C2H6NO4RbS2 (P21/c): calculated and measured properties

### Volume
| source | value | notes |
|---|---|---|
| r2SCAN+rVV10 | 11.8 Å³/atom | calculated |
| experiment | 12.09 Å³/atom | diffraction |